Calculated properties

1. cubic boron arsenide, under uniaxial strain of +3.6% in the [111] direction: GW (G0W0 from PBE) calculated electronic band gap 1.65 eV; vs experimental value: unstrained BAs (cubic (zinc blende), F-43m): band gap = 1.82 eV (single crystal, 300 K, UV-visible absorption)
2. ordered PbTe$_{0.25}$Se$_{0.75}$ [#221]: DFT-LDA cell volume per atom 28.9 A^3/atom
3. osbornite (titanium nitride): RPBE cell volume per atom 9.8 A^3/atom; vs experimental value: volume = 9.49 Å³/atom (diffraction)
4. layered perovskite strontium orthotitanate, under uniaxial strain of -1.5% in the [001] direction: DFT (PBEsol) (remark: without LO-TO splitting) maximum zone-center phonon frequency (no LO-TO splitting) 583 cm^-1; vs experimental value: unstrained Sr2TiO4 (I4/mmm): highest zone-centre phonon = 578 cm⁻¹ (powder, Raman)
5. TaW$_{2}$ [#139]: DFT (PBEsol) bulk modulus K 283 GPa
6. c-boron phosphide, biaxial ε$_{∥}$ = +1.5%, (110) plane: PET-OMAD-S (machine-learned potential) strain energy 6.279 meV/atom, mean in-plane stress σ$_{∥}$ (positive = tensile) 5.675 GPa
7. ZrTa2C3 [P-3m1]: DFT (r2SCAN) phonon contribution to the basal-plane electrical resistivity at 300 K 21.39 μΩ-cm, phonon-induced electrical resistivity in the c direction at 300 K 19.99 μΩ-cm, total EPC strength λ 0.685, mean free path l$_{e}$ of conduction electrons at 300 K 5.183 nm
8. NiAs-type palladium antimonide, biaxial ε$_{∥}$ = +3%, (0001) plane: DFT (PBEsol) in-plane ρλ product 9.121 10⁻¹⁶ Ω m², product of resistivity and electron mean free path along the c direction 11.22 10⁻¹⁶ Ω m², strain energy 18.81 meV/atom, mean in-plane stress σ$_{∥}$ (positive = tensile) 4.858 GPa
9. zinc blende gallium antimonide [#216], at a pressure of 1 GPa: B3PW91 calculated smallest valence-to-conduction band gap at the same k-point 1.200 eV; vs experimental value: GaSb (F-43m) at ambient pressure: band gap = 0.68 eV (300 K)
10. zinc blende gallium arsenide [#216], at a pressure of 4 GPa: DFT (r2SCAN) cell volume per atom 21.7 A^3/atom; vs experimental value: GaAs (F-43m) at ambient pressure: volume = 22.59 Å³/atom (diffraction)
11. B1 zinc selenide: DFT (r2SCAN) ρ 6.379 g cm⁻³, average distance from each atom to its closest neighbor 2.658 Å, lattice parameter a 5.317 Å, closest interatomic contact involving zinc 2.658 Å; vs experimental value: ZnSe (cubic, F-43m): density = 5.262 g/cm³ (single crystal, 298 K)
12. rock salt lithium iodide, under uniaxial strain of +1% in the [001] direction: MACE-MPA-0 (machine-learned potential) strain energy 0.182 meV/atom, uniaxial stress (+ tensile, − compressive) 0.205 GPa
13. TaMo3N4 [P-6m2]: DFT (PBEsol) C33 799.8 GPa, C44 257.8 GPa, Poisson's ratio ν$_{H}$ in the Hill approximation 0.234, aggregate compressional wave velocity V$_{P}$ 8.005 km s⁻¹, polycrystalline shear wave velocity 4.717 km s⁻¹, Debye temperature (elastic) 722.0 K
14. NiSi [Pnma], on the lattice of PtSi: WC average DOS within approximately ±0.2 eV of the Fermi level 0.335 states/eV per atom
15. MgCd$_{2}$S$_{3}$ [#156]: PW91 calculated electronic band gap 1.65 eV
16. Cd$_{2}$SnSSe$_{2}$ [#107]: DFT (PBEsol) E$_{f}$ -0.46 eV per atom